Calculated properties

Crystal & Symmetry & Case & Method & Volume [A^3/atom] & expt. \\
\hline
cubic WIr$_{3}$ & Pm$\bar{3}$m, #221 & - & rev-vdW-DF2 & 15 & WIr3 (P63/mmc): volume 14.35 Å³/atom (diffraction) \\
tetragonal Ti$_{4}$CrN$_{4}$ & I4/m, #87 & (001) biaxial strain, ε = +2.4% & GGA-PBEsol & 10 & - \\
hexagonal MgCu$_{5}$ & P$\bar{6}$2m, #189 & - & GGA-PBEsol & 12 & - \\
SrCaHf2O6 & I-42m & - & MACE-MPA-0 (machine-learned potential) & 14 & - \\
TaMoCN & P3m1 & +0.5% biaxial strain in the (0001) plane & r²SCAN & 11 & - \\
tetragonal BaCaMnO$_{4}$ & I4mm, #107 & uniaxial strain ∥ [001]: +0.5% & HSE06 & 13 & - \\
B1 YP & - & - & HSE06 & 23 & volume 22.57 Å³/atom (diffraction) \\
SrCu3InTe4 & Ama2 & - & SevenNet-l3i5 (machine-learned potential) & 28 & - \\